Crystal & Space group & Functional & Volume [Å³/atom] & experiment \\
\hline
wurtzite AlAs & P63mc & LDA & 22.4 & AlAs (F-43m): volume = 22.67 Å³/atom (diffraction) \\